Calculated properties

C14H24Si2 (space group No. 12)
functional: M05-2X
computed E_gap: 8.42 eV

AlTeS (space group No. 14), +3% shear deformation between [010] and [001]
functional: HSE06 hybrid DFT
computed E_gap: 0.00 eV

C18H12N4 (space group No. 2), +3% biaxial (001) strain at constant perpendicular cell length
functional: HSE06+D3
computed E_gap: 2.45 eV

SrGeV2O8 (space group No. 147)
functional: DFT (PBEsol)
computed E_gap: 3.22 eV

CrCoTlO6 (space group No. 149), constrained to the TlIrCrO6 lattice
functional: r2SCAN meta-GGA
computed E_gap: 0.00 eV

Sr2Pd4As3Bi (space group No. 115)
functional: optB88-vdW
computed E_gap: 0.00 eV

Ni7CoSi2Ge2 (space group No. 6), +2% equibiaxial strain in (010)
functional: DFT (PBEsol)
computed E_gap: 0.00 eV

C8H6ClN (space group No. 2)
functional: r2SCANh
computed E_gap: 4.52 eV

GaAlSe3 (space group Cmc21)
functional: GLLB-SC
computed E_gap: 1.80 eV

BiNiNb2 (space group No. 11), +1% biaxial (010) strain at constant perpendicular cell length
functional: HSEsol+SOC
computed E_gap: 0.00 eV

CBr2Se4 (space group No. 33), P = 0.5 GPa
functional: HSE06+D3(BJ)
computed E_gap: 2.17 eV

B2 caesium bromide, -1.6% equibiaxial strain in (110)
functional: DD-r2SCANH
computed E_gap: 7.14 eV
experiment: unstrained CsBr (Pm-3m): band gap 7.3 eV

Gd2B3C2 (space group No. 65), [001] axis strained by +1.5%, remaining dimensions unchanged
functional: HSE06 hybrid DFT
computed E_gap: 0.00 eV

Ti5Ru3 (space group P4/mmm), +1.6% biaxial strain in the (100) plane
functional: HSE12s
computed E_gap: 0.00 eV

NiPt (space group No. 59)
functional: DFT-LDA
computed E_gap: 0.00 eV
experiment: Pt0.5Ni0.5 (alloy, disordered fcc, Fm-3m): band gap 0 eV (a metal, no gap)

C4H10 (space group P21/c)
functional: HSE06+D3
computed E_gap: 8.49 eV